Crystal, Space group, Case, Theory, Result, experimental value
C2 Mo1 V1, "P3̄m1, trigonal", -, DFT-LDA, atomic volume 9.5 A^3/atom, -
fluorite CdF₂, "Fm3̄m, cubic", -, DFT-LDA, directionally averaged hole effective mass (harmonic mean) 2.739 m0, -
Pt, Fm-3m, +1.5% biaxial strain in the (001) plane, SevenNet-l3i5 (machine-learned potential), atomic volume 15.8 A^3/atom, unstrained Pt (Fm-3m): volume 15.09 Å³/atom (diffraction)
Al1 In1 N2, "P3m1, trigonal", -, PET-MAD-S 1.6 (machine-learned potential), formation enthalpy -0.77 eV per atom, -